First-principles data

At the GFN1-xTB (tight binding) level, wurtzite CuCl shows an isotropic shear modulus μ (Hill approximation) of 12.32 GPa, a Young's modulus E in the Hill approximation of 34.55 GPa, a C11 of 75.21 GPa, a C12 of 51.58 GPa and a C13 of 48.32 GPa. As measured, CuCl (F-43m) has a shear modulus of 8.9 GPa and a Young's modulus of 24.8 GPa.
At the MACE-MPA-0 (machine-learned potential) level, TiWCo4 in F-43m shows an isotropic shear modulus μ (Hill approximation) of 80.85 GPa, a Young's modulus E in the Hill approximation of 214.8 GPa, a C11 of 299.8 GPa, a C12 of 162.9 GPa, a C44 of 90.37 GPa and a Poisson's ratio ν_H in the Hill approximation of 0.328.
At the MACE-MPA-0 (machine-learned potential) level, LaLi2Al3 in P6/mmm shows an isotropic shear modulus μ (Hill approximation) of 40.64 GPa, a Young's modulus E in the Hill approximation of 97.62 GPa, a C11 of 101.8 GPa, a C12 of 28.66 GPa, a C13 of 29.67 GPa and a C33 of 110.5 GPa.
At the PET-MAD-S 1.6 (machine-learned potential) level, tetragonal ZnLiPSe₄ in #82 shows an isotropic shear modulus μ (Hill approximation) of 15.54 GPa, a Young's modulus E in the Hill approximation of 39.34 GPa, a C11 of 46.22 GPa, a C12 of 12.42 GPa, a C13 of 23.75 GPa and a C33 of 40.82 GPa.
At the PET-OMAD-S (machine-learned potential) level, rock-salt ScN in Fm-3m (on the lattice of HfN) shows an isotropic shear modulus μ (Hill approximation) of 156.9 GPa, a Young's modulus E in the Hill approximation of 368.1 GPa, a C11 of 379.9 GPa, a C12 of 91.57 GPa, a C44 of 166.0 GPa and a Poisson's ratio ν_H in the Hill approximation of 0.173.
According to PET-OMat-S (machine-learned potential), tetragonal Zn₂VLa in #123 (remark: not the ground state) has an isotropic shear modulus μ (Hill approximation) of 21.24 GPa, a Young's modulus E in the Hill approximation of 56.36 GPa, a C11 of 57.67 GPa, a C12 of 52.02 GPa, a C13 of 45.99 GPa and a C33 of 90.67 GPa.
At the MACE-MPA-0 (machine-learned potential) level, monoclinic Sn₄In₂CuAg₉ in #8 shows an isotropic shear modulus μ (Hill approximation) of 10.82 GPa, a Young's modulus E in the Hill approximation of 30.60 GPa, a Poisson's ratio ν_H in the Hill approximation of 0.414, an aggregate compressional wave velocity V_P of 2.876 km s⁻¹, a shear sound speed (polycrystalline) of 1.101 km s⁻¹ and a Debye temperature from elastic constants of 136.4 K.
At the MACE-MPA-0 (machine-learned potential) level, hexagonal Ru₂Ti₂AsP in #174 shows an isotropic shear modulus μ (Hill approximation) of 84.82 GPa, a Young's modulus E in the Hill approximation of 223.6 GPa, a C11 of 334.2 GPa, a C12 of 133.9 GPa, a C13 of 149.6 GPa and a C33 of 307.7 GPa.
According to rigid-ion Morse (force field), cubic SnTiSrBaO₆ in #216 has an isotropic shear modulus μ (Hill approximation) of 90.58 GPa, a Young's modulus E in the Hill approximation of 228.6 GPa, a C11 of 251.0 GPa, a C12 of 114.3 GPa and a C44 of 109.4 GPa.
At the SevenNet-0 (machine-learned potential) level, trigonal ZnCd₃Se₂Te₂ in #156 shows an isotropic shear modulus μ (Hill approximation) of 11.25 GPa, a Young's modulus E in the Hill approximation of 30.81 GPa, a C11 of 52.69 GPa, a C12 of 32.39 GPa, a C13 of 29.74 GPa and a C33 of 66.63 GPa.
According to SevenNet-0 (machine-learned potential), rutile SnO₂ has an isotropic shear modulus μ (Hill approximation) of 77.34 GPa, a Young's modulus E in the Hill approximation of 201.1 GPa, a C11 of 206.8 GPa, a C12 of 136.6 GPa, a C13 of 128.7 GPa and a C33 of 339.7 GPa. As measured, it has a shear modulus of 101.8 GPa (rutile), a Young's modulus of 262 GPa (single crystal, Voigt-Reuss-Hill average of ultrasonic elastic constants), a C11 of 261.7 GPa (cassiterite (rutile structure), 298 K), a C12 of 177.2 GPa (single crystal), a C13 of 155.5 GPa (cassiterite (rutile structure), 298 K) and a C33 of 449.6 GPa (single crystal).
According to PET-OMat-S (machine-learned potential), cubic AlCuCoIr in #216 has an isotropic shear modulus μ (Hill approximation) of 65.54 GPa, a Young's modulus E in the Hill approximation of 176.2 GPa, a C11 of 219.3 GPa, a C12 of 172.6 GPa, a C44 of 126.6 GPa and a Poisson's ratio ν_H in the Hill approximation of 0.344.
According to PET-OMat-S (machine-learned potential), rhombohedral Al₂Cu₃Ag₃ in #166 has an isotropic shear modulus μ (Hill approximation) of 26.34 GPa, a Young's modulus E in the Hill approximation of 73.16 GPa, a C11 of 180.9 GPa, a C12 of 82.15 GPa, a C13 of 67.23 GPa and a C33 of 191.2 GPa.
At the MACE-MPA-0 (machine-learned potential) level, MnCoB2 in P21/m (remark: not the ground state) shows an isotropic shear modulus μ (Hill approximation) of 148.2 GPa, a Young's modulus E in the Hill approximation of 361.4 GPa, a Poisson's ratio ν_H in the Hill approximation of 0.220, an aggregate compressional wave velocity V_P of 7.536 km s⁻¹, a shear sound speed (polycrystalline) of 4.517 km s⁻¹ and a Debye temperature from elastic constants of 752.0 K.
At the MACE-MPA-0 (machine-learned potential) level, In3AlO6 in R3 shows an isotropic shear modulus μ (Hill approximation) of 75.54 GPa, a Young's modulus E in the Hill approximation of 196.6 GPa, a C11 of 295.7 GPa, a C12 of 138.8 GPa, a C13 of 100.5 GPa and a C33 of 234.3 GPa.
According to r2SCAN+rVV10, hexagonal diamond Si has an isotropic shear modulus μ (Hill approximation) of 67.94 GPa, a Young's modulus E in the Hill approximation of 165.9 GPa, an energy relative to the diamond cubic phase of 12.96 meV per atom, a Poisson's ratio ν_H in the Hill approximation of 0.221 and a Vickers hardness H_V from an empirical formula of 10.26 GPa. In the lab, Si (Fd-3m) shows a shear modulus of 66.6 GPa (isotropic aggregate from single-crystal elastic data), a Young's modulus of 169 GPa (along cantilever length) and a Poisson's ratio of 0.28 (298 K). In the lab, Si (diamond, Fd-3m) shows a Knoop hardness of 1150 kgf/mm² (300 K).
At the SevenNet-l3i5 (machine-learned potential) level, La2FeAlO6 in P4/mmm shows an isotropic shear modulus μ (Hill approximation) of 90.36 GPa, a Young's modulus E in the Hill approximation of 209.3 GPa, a C11 of 229.9 GPa, a C12 of 12.98 GPa, a C13 of 50.55 GPa and a C33 of 234.2 GPa.
According to PBE+D3, cubic Ag₂S in #224 has an isotropic shear modulus μ (Hill approximation) of 0.79 GPa, a Young's modulus E in the Hill approximation of 2.35 GPa, a C11 of 52.81 GPa, a C12 of 51.93 GPa and a C44 of 1.17 GPa.
At the PBEsol level, orthorhombic ordered Ta₀.₂₅Nb₀.₇₅N in #25 (remark: doubtful) shows an isotropic shear modulus μ (Hill approximation) of 245.6 GPa, a Young's modulus E in the Hill approximation of 595.4 GPa, a Poisson's ratio ν_H in the Hill approximation of 0.212, an aggregate compressional wave velocity V_P of 8.178 km s⁻¹, a shear sound speed (polycrystalline) of 4.943 km s⁻¹ and a Debye temperature from elastic constants of 739.4 K.
At the PET-OMat-S (machine-learned potential) level, orthorhombic TiGa₃In₂Sb₆ in #25 shows an isotropic shear modulus μ (Hill approximation) of 15.23 GPa and a Young's modulus E in the Hill approximation of 40.63 GPa.
According to SevenNet-l3i5 (machine-learned potential), rhombohedral Co₇Mo₃Nb₂W in #160 has an isotropic shear modulus μ (Hill approximation) of 87.39 GPa, a Young's modulus E in the Hill approximation of 233.2 GPa, a C11 of 361.7 GPa, a C12 of 165.1 GPa, a C13 of 162.9 GPa and a C33 of 403.2 GPa.
At the PET-OMAD-S (machine-learned potential) level, tetragonal In₃PAs₂ in #119 shows an isotropic shear modulus μ (Hill approximation) of 26.81 GPa, a Young's modulus E in the Hill approximation of 69.34 GPa, a C11 of 99.04 GPa, a C12 of 24.32 GPa, a C13 of 44.49 GPa and a C33 of 78.87 GPa.
At the PET-OMat-S (machine-learned potential) level, rhombohedral ordered PbS₀.₄Se₀.₆ in #166 shows an isotropic shear modulus μ (Hill approximation) of 24.02 GPa, a Young's modulus E in the Hill approximation of 61.63 GPa, a C11 of 78.26 GPa, a C12 of 26.60 GPa, a C13 of 37.64 GPa and a C33 of 65.59 GPa.
At the PBE level, trigonal Hg₃Cd₃SSe₅ in #156 (remark: doubtful) shows an isotropic shear modulus μ (Hill approximation) of 12.86 GPa, a Young's modulus E in the Hill approximation of 35.18 GPa, a C11 of 61.81 GPa, a C12 of 40.47 GPa, a C13 of 30.41 GPa and a C33 of 73.92 GPa.
According to PET-OMAD-S (machine-learned potential), MgSnAs2 in P3m1 has an isotropic shear modulus μ (Hill approximation) of 16.56 GPa, a Young's modulus E in the Hill approximation of 44.21 GPa, a C11 of 73.28 GPa, a C12 of 44.55 GPa, a C13 of 25.10 GPa and a C33 of 68.73 GPa.
At the SevenNet-l3i5 (machine-learned potential) level, trigonal MoWTa₂P₄ in #156 shows an isotropic shear modulus μ (Hill approximation) of 101.0 GPa, a Young's modulus E in the Hill approximation of 263.1 GPa, a C11 of 286.8 GPa, a C12 of 144.0 GPa, a C13 of 188.1 GPa and a C33 of 464.1 GPa.
According to PET-OMat-S (machine-learned potential), trigonal TiSi₂C₃ in #156 has an isotropic shear modulus μ (Hill approximation) of 91.68 GPa, a Young's modulus E in the Hill approximation of 235.7 GPa, a C11 of 362.5 GPa, a C12 of 103.8 GPa, a C13 of 82.48 GPa and a C33 of 384.0 GPa.
According to SevenNet-l3i5 (machine-learned potential), orthorhombic HfZrSr₂O₆ in #25 has an isotropic shear modulus μ (Hill approximation) of 65.49 GPa, a Young's modulus E in the Hill approximation of 170.7 GPa, a Poisson's ratio ν_H in the Hill approximation of 0.303, an aggregate compressional wave velocity V_P of 6.128 km s⁻¹, a shear sound speed (polycrystalline) of 3.257 km s⁻¹ and a Debye temperature from elastic constants of 443.9 K.
At the LDA level, tetragonal ordered Ge₀.₅Si₀.₅S₂ in #115 shows an isotropic shear modulus μ (Hill approximation) of 19.84 GPa, a Young's modulus E in the Hill approximation of 50.80 GPa, a C11 of 166.8 GPa, a C12 of -1.07 GPa and a C13 of 15.58 GPa.
According to GFN1-xTB (tight binding), Ge3C in P-3m1 has an isotropic shear modulus μ (Hill approximation) of 30.37 GPa, a Young's modulus E in the Hill approximation of 82.64 GPa, a C11 of 133.8 GPa, a C12 of 94.77 GPa, a C13 of 57.57 GPa and a C33 of 203.7 GPa.
According to PET-MAD-S 1.6 (machine-learned potential), rhombohedral Ti₂Hf₂C₃N in #160 has an isotropic shear modulus μ (Hill approximation) of 176.9 GPa, a Young's modulus E in the Hill approximation of 422.0 GPa, a C11 of 465.4 GPa, a C12 of 114.8 GPa, a C13 of 116.5 GPa and a C33 of 434.9 GPa.
According to PBE, MgMnO2 in P3m1 (remark: not the ground state) has an isotropic shear modulus μ (Hill approximation) of 34.10 GPa, a Young's modulus E in the Hill approximation of 93.17 GPa, a C11 of 162.3 GPa, a C12 of 94.26 GPa, a C13 of 91.56 GPa and a C33 of 163.2 GPa.